We ran DFT (PBEsol) on calcium lead niobium oxide (CaPbNb$_{2}$O$_{6}$) (P4/mmm, No. 123) and found that its crystal density is 6.811 g/cm^3, its mean nearest-neighbour (NN) spacing is 2.158 Å, its unit-cell parameter a is 4.005 Å and its cell length c is 8.043 Å.

We ran DFT (PBEsol) on O3-NaScO$_{2}$ (+1.5% (0001) biaxial strain) and found that its unit-cell parameter a is 3.198 Å, its cell length c is 16.11 Å, its crystal density is 3.489 g/cm^3, its mean nearest-neighbour (NN) spacing is 2.217 Å, its minimum first-shell coordination distance d$_{min}$ of Sc is 2.142 Å and its maximum distance from Sc to its first-shell neighbors is 2.142 Å. In experiments on unstrained NaScO2 (R-3m), a = 3.166, c = 16.27 Å (diffraction).

When GeSSe (P3m1, No. 156) is calculated with optB88-vdW, the mean atomic volume is 22.1 Å³/atom.

We ran optB86b-vdW on pyrite-type PdS2 (Pa-3) (remark: doubtful: it includes the strain energy of another functional's geometry) and found that its total-energy difference E − E_Pbca is 27.49 meV per atom.

When the Hf-Ru-Ni compound Hf$_{2}$RuNi (P4/mmm, No. 123) is calculated with DFT (PBEsol), the mean atomic volume is 16.0 Å³/atom.

When lead germanide (PbGe$_{5}$) (P2$_{1}$, No. 4) is calculated with DFT (PBEsol), the unit-cell parameter a is 6.048 Å, the b is 6.075 Å, the cell length c is 7.392 Å, the crystal density is 6.975 g/cm^3, the mean nearest-neighbour (NN) spacing is 2.536 Å and the β (conventional cell) is 90.63 deg.

When wurtzite MgTe (P6$_{3}$mc, No. 186) (initial structure: wurtzite) is calculated with DFT (PBEsol), the lowest ω$_{opt}$(Γ) (< 0 if imaginary) is 36.34 cm^-1 and the average high-frequency dielectric constant is 5.640.

We ran MACE-MPA-0+D3(BJ) (machine-learned potential) on YInN2 (P-4m2) and found that its bulk elastic modulus is 103 GPa.

We ran PET-OMat-S (machine-learned potential) on PtIrGe (F-43m) and found that its lowest ω$_{opt}$(Γ) (< 0 if imaginary) is 153.9 cm^-1.

We ran r2SCAN meta-GGA on lanthanum silver antimonide (LaAgSb$_{2}$) (P4/nmm, No. 129) (+1.2% (100) biaxial strain) and found that its cell length c is 11.19 Å, its crystal density is 7.474 g/cm^3, its mean nearest-neighbour (NN) spacing is 3.045 Å, its minimum first-shell coordination distance d$_{min}$ of Sb is 2.880 Å, its maximum distance from Sb to its first-shell neighbors is 3.464 Å and its lattice strain perpendicular to the (100) planes is -0.891 %. As measured, unstrained LaAgSb2 (tetragonal high-temperature phase, P4/nmm) has a = 4.39, c = 10.84 Å.

When wurtzite SiC is calculated with GW (G0W0 from PBE), the theoretical direct band gap is 4.978 eV. Measurements on SiC (3C, F-43m) find a smallest direct gap of 6.0 eV (298 K).

We ran r2SCAN meta-GGA on the Ti-W-Ru-Al compound TiWRuAl$_{2}$ (I4mm, No. 107) (under uniaxial strain of +2% in the [100] direction) and found that its cell length c is 15.13 Å, its crystal density is 8.664 g/cm^3, its mean nearest-neighbour (NN) spacing is 2.638 Å, its minimum first-shell coordination distance d$_{min}$ of W is 2.673 Å, its maximum distance from W to its first-shell neighbors is 3.189 Å and its average transverse strain is -0.773 %.

We ran DFT (PBEsol) on the Mn-Au-Zn compound Mn$_{3}$AuZn$_{2}$ (Cmmm, No. 65) and found that its heat of formation is 0.11 eV/atom.

When TaSi$_{4}$C$_{3}$Ge$_{2}$ (P3m1, No. 156) is calculated with vdW-DF-cx, the D(E) averaged from about 0.2 eV below to about 0.2 eV above E$_{F}$ is 0.370 states/eV per atom.

We ran rSCAN on InBP$_{2}$ (P-4m2, No. 115) and found that its electron effective mass m* is 0.30 mₑ.

When vacancy-ordered double perovskite Cs$_{2}$SnCl$_{6}$ (-1% (110) biaxial strain) is calculated with DFT (PBE) (remark: doubtful), the reciprocal of the direction-averaged inverse hole effective mass is 2.188 mₑ.

We ran DFT-LDA on strontium titanium tin oxide (SrTi$_{2}$SnO$_{6}$) (R32, No. 155) and found that its theoretical E$_{g}$ is 1.25 eV.

We ran WC on simple cubic Sn and found that its bulk elastic modulus is 55 GPa. In experiments on Sn (I41/amd), the bulk modulus is 58.2 GPa (cast).

We ran LAK on strontium lead tin oxide (Sr$_{2}$PbSnO$_{6}$) (P4/mmm, No. 123) (external pressure of 5 GPa) and found that its theoretical direct band gap is 1.305 eV.

We ran DFT (PBE) on In$_{3}$P$_{2}$As (Imm2, No. 44) and found that its bulk elastic modulus is 54 GPa.

We ran optB88-vdW on SnZn$_{4}$SSe$_{4}$ (C2/m, No. 12) and found that its D(E) averaged from about 0.2 eV below to about 0.2 eV above E$_{F}$ is 0.075 states/eV per atom.

When scandium niobium oxide (ScNbO$_{4}$) (Cmmm, No. 65) (+3.6% [100]/[001] shear strain) is calculated with r2SCAN meta-GGA, the electron effective mass m* is 0.87 mₑ.

We ran PW91 on gallium aluminum nitride (GaAlN$_{2}$) (Pmn2$_{1}$, No. 31) (+3% biaxial strain in (100), no Poisson relaxation) and found that its theoretical direct band gap is 2.441 eV.

When fcc Pd is calculated with optB88-vdW, the mean atomic volume is 15.4 Å³/atom. In experiments on it, the volume is 14.75 Å³/atom (diffraction).

We ran DFT (PBE) on CuBiS2 (P3m1) and found that its mean atomic volume is 24.3 Å³/atom. Measurements on CuBiS2 (Pnma) find a volume of 21.81 Å³/atom (diffraction).

We ran TPSS on GaB3P4 (P-43m) and found that its reciprocal of the direction-averaged inverse hole effective mass is 0.248 mₑ.

When LiMnPO$_{4}$ (I-4, No. 82) is calculated with SCAN (remark: doubtful: it includes the strain energy of another functional's geometry), the heat of formation is -2.47 eV/atom.

When niobium tungsten molybdenum sulfide (Nb$_{2}$WMoS$_{8}$) (P3m1, No. 156) is calculated with DFT-LDA (remark: doubtful), the D(E) averaged from about 0.4 eV below to about 0.4 eV above E$_{F}$ is 0.352 states/eV per atom.

We ran MACE-MPA-0 (machine-learned potential) on Sr3Ru2SnO9 (P4/mmm) (-2% biaxial strain in the (110) plane) and found that its strain energy per atom is 8.821 meV per atom and its half-trace of the in-plane stress tensor (compression negative) is -5.544 GPa.

When AlB$_{2}$P$_{2}$As (Imm2, No. 44) (under uniaxial strain of -2% in the [010] direction) is calculated with PET-OMAD-S (machine-learned potential), the strain energy per atom is 3.597 meV per atom and the applied uniaxial stress (σ > 0 for tension) is -3.970 GPa.

We ran rigid-ion Morse (force field) on strontium zirconium titanium oxide (Sr$_{2}$ZrTiO$_{6}$) (Fm-3m, No. 225) (+1% (111) biaxial strain) and found that its strain energy per atom is 2.631 meV per atom and its half-trace of the in-plane stress tensor (compression negative) is 3.169 GPa.

We ran PET-OMAD-S (machine-learned potential) on Ga4SbAs3 (P-43m) (+1.5% uniaxial strain along [110]) and found that its strain energy per atom is 1.520 meV per atom and its applied uniaxial stress (σ > 0 for tension) is 1.335 GPa.